Pt2SrP2 [P4/nmm, no. 129]; HSE06; theoretical band gap 0.0 eV
GaPdMg4 [C2/c, no. 15]; r2SCAN; quadrupole coupling size (Ga) 25.1 MHz; highest NQR line (Ga) 12.6 MHz
C40H24S2 [P-1]; r2SCAN; r2SCAN gap without the coupling 0.92 eV [experiment: C40H24S2 (P-1): optical gap 1.81 eV (film, UV-vis absorption onset)]
NbAgBa3S6 [R-3c, no. 167]; r2SCAN+rVV10; bulk over shear modulus 2.63; longitudinal sound speed 4.13 km/s; transverse sound speed 2.08 km/s; mean sound speed 2.33 km/s; Debye temperature 235 K; minimum lattice thermal conductivity 0.53 W/(m K)